compound & symmetry & case & theory & remark & result & expt. \\
\hline
Y2Sc3N5 & I4/mmm & (110) surface, 4.7 Å film & r2SCAN & doubtful: it includes the strain energy of another functional's geometry & surface energy 1.10 J/m^2 & - \\
In2GaAl2P5 & Cm, #8 & V_P^0 (site 1 of 5), 30-atom simulation cell & r2SCAN & doubtful: the moment doesn't fit the electron count, so bands are partly filled on this k-mesh & net μ_spin per cell 0.876 μ_B; highest spin moment of any atom 0.065 μ_B & - \\
Ga4TeSeS2 & P3m1 & - & PBE+D3(BJ) & - & lattice constant a 3.768 Å; unit-cell parameter c 15.71 Å; ρ 4.724 g/cm3; mean distance to the closest neighbouring atom 2.444 Å; mean bond length at the Ga site for 4-fold coordination 2.461 Å & - \\
rhombohedral Bi2Te3 & R-3m, #166 & - & PET-OMat-S+D3(BJ) (machine-learned potential) & - & average volume per atom 33.8 Å3/atom & volume = 33.95 Å³/atom (diffraction) \\
In3P2As & P3m1 & (11-20) surface, 10.5 Å film & r2SCAN & - & surface energy 0.66 J/m^2 & - \\
NbSiC2 & P63mc, #186 & Sc_Nb, 1/8 substitution & PBE & - & ΔE_sub -0.75 eV & - \\
ScInAl4N6 & Cm, #8 & - & PET-OMat-S+D3(BJ) (machine-learned potential) & - & bulk modulus K 177 GPa & - \\
LaTe3 & Cmcm & - & MACE-MPA-0 (machine-learned potential) & doubtful: it includes the strain energy of another functional's geometry & formation enthalpy -1.11 eV atom⁻¹ & - \\
KAuS (100) & Cmcm, #63 & 15.7 Å thick & PET-OMAD-S (machine-learned potential) & - & surface energy 0.17 J/m^2 & - \\
ordered Sn0.375Si0.625 & P1, #1 & Si_Sn^0 (next to 2 Si and 2 Sn), in the silicon-rich limit, using a cell of 32 atoms & r2SCAN & doubtful: it includes the strain energy of another functional's geometry & formation enthalpy 0.00 eV & - \\
TiCo5In2N2 & I4/mmm, #139 & - & HSE06 & - & magnetic moment per atom 0.70 μB/atom & - \\
ordered Bi2Te1.5Se1.5 & - & two-dimensional crystal & PBE+D3(BJ) & - & calculated largest eigenvalue gap in the neighborhood of the Fermi level 0.878 eV; calculated occupied-unoccupied gap 0.878 eV & - \\
Li & P-3m1, #164 & Sc_Li, 1/72 substitution & PBE & - & DOS near E_F (about ±0.4 eV) 0.503 states/eV per atom & - \\
CdZn2O3 & R3, #146 & - & MACE-MPA-0 (machine-learned potential) & - & formation enthalpy -1.40 eV atom⁻¹ & - \\
Co2HfSi2 & I4/mmm & (100) surface, 3.7 Å film & r2SCAN & - & vacuum work function 4.73 eV & - \\
ordered W0.5Mo0.5C & P-3m1, #164 & - & revPBE & - & DOS near E_F (about ±0.2 eV) 0.346 states/eV per atom; ⟨v_F⟩ 3.768 10⁵ m/s & - \\
ordered Ta0.5Nb0.5C & R-3m, #166 & - & r2SCAN & - & DOS near E_F (about ±0.4 eV) 0.324 states/eV per atom & - \\
Bi2Sb2SeSTe4 & - & sheet & PBE & - & lattice constant a 4.270 Å; unit-cell edge length b 7.394 Å; geometric thickness (center to center of the outermost atoms) 7.395 Å & - \\
Li15Si4 & I-43d & - & rSCAN & doubtful & DOS near E_F (about ±0.4 eV) 0.223 states/eV per atom & - \\
Sr2H3NO6 & P-62m, #189 & - & HSEsol & - & calculated band gap 4.49 eV & - \\
zinc-blende CdS (110) & - & 10.4 Å thick & PET-MAD-S 1.6 (machine-learned potential) & - & surface energy 0.46 J/m^2 & - \\
YPt2Si2 & P4/nmm & neutral Pt vacancy (5-fold site), 30-atom cell, from the pure elements & PBEsol & - & formation enthalpy 3.14 eV & - \\
LiMg2Sn (010) & Cm, #8 & 9.7 Å thick & LDA & - & surface energy 0.67 J/m^2 & - \\
HfZr2TiSe8 & P2/m, #10 & - & rev-vdW-DF2 & - & DOS near E_F (about ±0.4 eV) 0.222 states/eV per atom & - \\